compound, symmetry, system, observed, theory, remark, result
Ta₂Sn₃Se₁₀, P3̄m1, "neutral interstitial Li, 45-atom cell, chemical potentials of the pure elements", -, MS-B86bl, doubtful: it includes the strain energy of another functional's geometry, formation energy -1.29 eV
ordered Sn₀.₅Si₃.₅Ge₃C, Imm2, "neutral Sn on the Si site (next to 2 C and 2 Ge), 32-atom simulation cell", -, r²SCAN, -, density of states within about 0.4 eV of the Fermi level 0.176 states/eV per atom
Pt₂Si₃, P6₃/mmc, "Ni replacing Pt, substitution level 1/16", -, r²SCAN, -, lattice constant a 3.893 Å; lattice constant c 11.97 Å; mean distance from the doped site to its 8 nearest neighbours 2.405 Å; change in volume per atom -1.183 %
Hf2ZrTiN4, C2/m, "(010) surface, 7.9 Å film", -, PBEsol, -, work function 3.32 eV
La₂PTe, R3m, "(112̄0) surface plane, film thickness 4.2 Å", -, HSE06, -, density of states within about 0.2 eV of the Fermi level 0.576 states/eV per atom
UNiO₄, Imma, -, -, DD-r²SCANH, -, computed widest gap near the Fermi level 2.324 eV; computed gap between filled and empty levels 2.324 eV; largest spin moment on one atom 1.688 μB
CoO₈Cl₂, -, atomically thin sheet, -, r²SCAN+rVV10, -, computed widest gap near the Fermi level 1.850 eV; computed gap between filled and empty levels 1.850 eV
Zn₇S₅Te₂, Cm, "neutral S self-interstitial, 28-atom cell, chemical potentials of the pure elements", -, r²SCAN-L, doubtful: it includes the strain energy of another functional's geometry, formation energy 1.80 eV
zinc-blende InP, F-43m, "Er substituting for In, 1 in 16", -, r²SCAN, -, net spin moment of the cell 3 μB; largest spin moment on one atom 2.848 μB
MgSc₄PdCu₂, R3̄m, "(112̄0) surface plane, film thickness 11.7 Å", -, optPBE-vdW, -, computed band gap 0.00 eV
ordered CoGa₀.₇₅Al₀.₂₅, P4/mmm, "(110) surface plane, film thickness 10.0 Å", -, HSE06, -, density of states within about 0.2 eV of the Fermi level 0.366 states/eV per atom
SnGeSi3, R-3m, "Sb substituting for Sn, 1 in 6", -, optPBE-vdW, -, computed gap between filled and empty levels 0.000 eV
ordered MoS₀.₅Te₁.₅, P6̄m2, "Nb replacing Mo (site 1 of 3), substitution level 1/12", -, HSE06, -, computed gap between filled and empty levels 0.000 eV
SrMgZn₂F₈, Cmmm, "(010) surface plane, film thickness 10.6 Å", -, HSEsol, -, computed smallest direct gap 6.537 eV
Ti₂AlC MAX phase, P6₃/mmc, "Pb replacing Ti, substitution level 1/16", -, PBEsol, -, substitution energy 4.85 eV
Ga4SnSb2Te, I-42m, "Bi substituting for Te, 1 in 4", -, HSE06, -, computed widest gap near the Fermi level 0.350 eV; computed gap between filled and empty levels 0.000 eV
ordered Ba₀.₅Sr₁.₅CuAsO, Pm, -, -, PBEsol, -, electron effective mass 0.83 electron masses
anti-bixbyite trizinc dinitride, -, "Fe replacing Zn, substitution level 1/24", "Zn3N2 (cubic anti-bixbyite, Ia-3): optical gap 1.31 eV (film, optical transmittance and reflectance)", HSE06, -, computed widest gap near the Fermi level 0.871 eV; computed gap between filled and empty levels 0.871 eV; net spin moment of the cell 4 μB; largest spin moment on one atom 3.314 μB
Ni₃Cu₂Ga, Cmmm, "(100) surface plane, film thickness 11.0 Å", -, BEEF-vdW, -, density of states within about 0.2 eV of the Fermi level 0.582 states/eV per atom
IrPd₃Ni₄Si₈, Cm, "neutral interstitial H, 32-atom cell, chemical potentials of the pure elements", -, PBEsol, -, formation energy 0.68 eV
sodium tin tribromide, Cmc2₁, "atomically thin sheet, N = 2 layers", -, TASK, -, electron affinity 3.06 eV
SrCoNi₂, R3̄m, -, -, PBEsol, -, formation energy 0.06 eV per atom
ThNiAl, P6̄2m, "(101̄0) surface plane, film thickness 6.0 Å", -, r²SCAN, -, work function 2.86 eV
hexagonal tantalum diboride, -, "Al replacing Ta, dopant: Al, 25%", -, vdW-DF2, -, density of states within about 0.4 eV of the Fermi level 0.296 states/eV per atom
YMo₃WCu₃O₁₂, R3̄, -, -, r²SCAN, -, density 7.284 g/cm³; mean distance to the nearest neighbour 2.016 Å; lattice constant a 10.69 Å; lattice constant c 6.514 Å; mean distance from W to its 6 nearest neighbours 1.953 Å; mean distance from Mo to its 6 nearest neighbours 1.997 Å
TiPtNiZn, I4̄m2, -, -, PBEsol, -, volume 13.3 Å³ per atom
ordered Hf₀.₅Ti₀.₅Te₂, P2/m, "atomically thin sheet, N = 2 layers", -, HSE06+D3(BJ), -, work function 4.82 eV
InGaAl₂BSb₅, Cm, -, -, r²SCAN, doubtful: the gap is so narrow that the bands may be inverted, hole mass (harmonic mean over directions) 0.103 m_e
MgRuAs, P6̄2m, -, -, HSE06, -, computed band gap 0.00 eV
ordered Zr₀.₅Ti₁.₅VSi₃, Pm, "neutral interstitial N, 24-atom cell, chemical potentials of the pure elements", -, SCAN+rVV10, doubtful: it includes the strain energy of another functional's geometry, formation energy -1.18 eV
Ti2Rh6B, Fm-3m, "neutral Ti vacancy, 36-atom cell", -, r²SCAN, -, density of states within about 0.4 eV of the Fermi level 0.611 states/eV per atom
TaMo₆, R3̄, "Nb replacing Ta, substitution level 1/5", -, HSE06, -, substitution energy 0.09 eV